With HSE, we obtain for orthorhombic CaMg2Pt (space group Pnma) an average DOS within approximately ±0.4 eV of the Fermi level of 0.408 states/eV per atom.

Calculations on tetragonal Sc4Bi2O (space group I4/mmm) with r²SCAN (remark: doubtful: it relaxed to a cell whose proportions differ from the given one's by over 8%) yield an elastic tensor component C33 of 77.12 GPa, an elastic tensor component C44 of 31.49 GPa, a ν (Hill average) of 0.287, a polycrystalline longitudinal elastic wave velocity vl of 4.386 km/s, a shear sound speed (polycrystalline) of 2.397 km/s and a ΘD (elastic) of 288.0 K.

Calculations on orthorhombic NbMo3C4 (space group Fmm2) with GGA-PBEsol yield a cell volume per atom of 10.4 Å³/atom.

Calculations on a (001)-oriented surface of tetragonal Sc3Mo4 (space group I4/mmm) (film 12.6 angstroms in thickness) with GGA-PBEsol yield a surface energy of 0.85 J/m^2.

Calculations on a neutral missing Cu atom in rhombohedral Cu2TeBr6 (space group R-3) (supercell of 36 atoms) with r2SCAN+D4 yield a calculated max. energy gap near EF of 1.540 eV and a calculated occupied-unoccupied gap of 0.000 eV.

With HSEsol, we obtain for a (110)-oriented surface of M-type yttrium orthotantalate (film 4.7 angstroms in thickness) a calculated band gap Eg of 5.86 eV. Experiment gives bulk YTaO4 (C2/c) an optical gap of 5.0 eV (single crystal, absorption edge from Tauc plots of polarized transmittance).

Calculations on tetragonal BaFe2Si2 (space group I4/mmm) with r²SCAN yield a cell length a of 4.070 angstrom, a c lattice constant of 11.53 angstrom, a mass density of 5.310 g/cm3, a mean nearest-neighbour distance of 2.481 angstrom and a shortest interatomic distance d_min of 2.228 angstrom.

Calculations on a (10-11)-oriented surface of alpha2-trititanium aluminide (film 13.5 angstroms in thickness) with r2SCAN+D3(BJ)-ATM yield a surface energy of 2.51 J/m^2.

With HSE, we obtain for a neutral Au vacancy (14-fold site) in CaPd2Au10 (space group P-1) (26-atom cell) an average DOS within approximately ±0.4 eV of the Fermi level of 0.262 states/eV per atom.

Calculations on Ba2TlPCl2 (space group P-6m2) with SevenNet-l3i5 (machine-learned potential) yield a cell volume per atom of 36.8 Å³/atom.

With GGA-PBEsol, we obtain for the (11-20) surface of LaAuSi (space group P-6m2) (10.8 Å film) an average DOS within approximately ±0.2 eV of the Fermi level of 0.673 states/eV per atom.

With r²SCAN, we obtain for a (100)-oriented surface of tetragonal CoPt3 (space group I4/mmm) (film 3.8 angstroms in thickness) a magnetic moment per atom of 0.82 μB per atom.

With vdW-DF3-opt2, we obtain for the (110) surface of MgRhCoSi (space group F-43m) (6.2 Å film) a WF of 4.45 eV.

Calculations on trigonal TiTa2WN4 (space group P3m1) with optB88-vdW (remark: doubtful: it includes the strain energy of another functional's geometry) yield a formation energy from the elements of -1.22 eV atom⁻¹.

With r2SCAN+D3(BJ), we obtain for a (100)-oriented surface of tetragonal LaIrAl3 (space group I4mm) (film 10.7 angstroms in thickness) an average DOS within approximately ±0.2 eV of the Fermi level of 0.674 states/eV per atom.

With N12-SX, we obtain for a (100)-oriented surface of tetragonal Ba2InO3Br (space group P4/nmm) (film 10.6 angstroms in thickness) a conduction band minimum below the vacuum level of 2.52 eV.

Calculations on Hg on the Zn site in orthorhombic Ag2ZnI4 (silver zinc iodide) (space group Pmn2_1) (substituted fraction x = 1/4) with r2SCAN+D4 yield a substitution energy of 1.04 eV.

Calculations on a neutral missing S atom in monoclinic In3GaTe3S (space group Cm) (32-atom cell, chemical potentials of the pure elements) with TM (remark: doubtful: it includes the strain energy of another functional's geometry) yield a defect formation enthalpy ΔHf of 2.23 eV.

With r2SCAN+SOC, we obtain for the (100) surface of SrMg2PtIn (space group I4mm) (6.6 Å film) (remark: doubtful: it includes the strain energy of another functional's geometry) a surface energy of 0.86 J/m^2.

With r2SCAN+rVV10, we obtain for Bi on the S site (site 2 of 3) in monoclinic Mg2Cd3S3Te2 (space group Cm) (substituted fraction x = 1/9) (remark: doubtful: it includes the strain energy of another functional's geometry) a substitution energy of 2.90 eV.

Calculations on vanadium on the Ta site (3-fold site) in Ta3AlC2 MAX phase (substituted fraction x = 1/24) with MACE-MPA-0 (machine-learned potential) yield a substitution energy of 0.08 eV.

With BLYP, we obtain for a (001)-oriented surface of anti-rutile dititanium nitride (film 4.5 angstroms in thickness) (remark: doubtful: it includes the strain energy of another functional's geometry) a surface energy of 2.28 J/m^2.

Calculations on trigonal Cd5ZnSTe5 (space group P3m1) with r²SCAN yield a calculated max. energy gap near EF of 0.766 eV and a calculated occupied-unoccupied gap of 0.766 eV.

With r2SCAN+D3(BJ), we obtain for a neutral missing In atom (site 5 of 6) in trigonal In3GaSe2S2 (space group P3m1) (supercell of 48 atoms) an average nearest-neighbor outward relaxation at the defect site of -0.171 angstrom and a maximum displacement of a host atom from its unrelaxed position of 0.580 angstrom.